Computed values

α-GeSe (#62), atomically thin sheet, 1 layer by DFT-LDA => electron affinity (EA) 3.53 eV [expt.: GeSe (Pnma): electron affinity = 4.27 eV (ionisation energy less the band gap)]
TiPtSe2STe, sheet by GGA-PBE => mixing energy relative to isostructural TiPtSe3Te and TiPtS3Te sheets -3.085 meV/atom
Pt2SSe2Te (Cm) by GGA-PBE => formation energy -0.35 eV/atom
InAlO3 (C2/m) by GGA-PBE => formation energy -2.22 eV/atom
Sc2YAl2N5 (#166) by DFT-LDA => calculated widest gap in the density of states around EF 0.311 eV, calculated electronic gap between occupied and empty levels 0.311 eV
LiTa2S4 (P-3m1) by DFT-LDA => DOS within ~0.2 eV of EF 0.390 states/eV per atom
1T-TiSe2 (P-3m1), sheet, 4 layers by GGA-PBEsol => DOS within ~0.2 eV of EF 0.311 states/eV per atom
Si3C2Ge (C2221) by PET-OMat-S (machine-learned potential) => Debye characteristic temperature from elastic data 749.8 K
Ta2Nb2CN3 (#156), Bi replacing Nb (Bi_Nb) (next to 6 N), 25% Bi by RPBE => DOS within ~0.4 eV of EF 0.425 states/eV per atom
HfTiIr2Si4 (#6) by r²SCAN => DOS within ~0.4 eV of EF 0.461 states/eV per atom
MgCu2O3 (#59), (100)-oriented surface, 8.1 Å film by revPBE+D3(BJ) => total magnetic moment per atom 0.00 μB/atom
Li3BS3 (#62), neutral Li vacancy (V_Li) (site 2 of 2), 28-atom cell, from the pure elements by PET-OMat-S (machine-learned potential) => formation energy E_f 2.83 eV
double perovskite Sr2MgWO6 (#87), (100)-oriented surface, 5.6 Å film by GGA-PBEsol => surface energy γ 1.16 J m⁻²
Hf2TaNbC4 (P4/mmm) by PET-MAD-S 1.6 (machine-learned potential) => formation energy -0.92 eV/atom
NbSiC2 (#160) by PET-OMAD-S (machine-learned potential) => volume per atom 12.2 Å^3/atom
YScPb (I4/mmm), (100) surface, 6.7 Å film by GGA-PBE => surface energy γ 1.15 J m⁻²
WSSe, neutral Se vacancy (V_Se) in a sheet, under -1% of biaxial strain in its plane, 36-atom cell by GFN1-xTB (tight binding) => calculated widest gap in the density of states around EF 1.401 eV, calculated electronic gap between occupied and empty levels 1.401 eV
C54-TiSi2, (100)-oriented surface, 4.8 Å film by WC => DOS within ~0.2 eV of EF 0.619 states/eV per atom
zincblende AlAs (#216), (110)-oriented surface, 12.0 Å film by HSE => calculated VBM–CBM gap 1.66 eV [expt.: bulk AlAs (F-43m): band gap = 2.16 eV (approximate)]
orthorhombic Ag3Sn by r2SCAN+rVV10 (remark: doubtful: it includes the strain energy of another functional's geometry) => formation energy 0.01 eV/atom [expt.: formation enthalpy = -16.7 kJ/mol, or -0.0433 eV/atom (ε, 298 K, nominal composition Ag0.744Sn0.256, tin solution calorimetry)]
InGaAl2N4 (#82), (100)-oriented surface, 11.5 Å film by HSE06@PBE => calculated smallest direct gap 1.450 eV
V2MnFe (#123), (110)-oriented surface, 4.0 Å film by DFT-LDA => total magnetic moment per atom 0.00 μB/atom
Li7AgAuN3 (#160) by GGA-PBE => formation energy -0.30 eV/atom
bcc K, (110)-oriented surface, 14.8 Å film by GGA-PBEsol => z_max − z_min of the slab's atomic positions 11.06 angstrom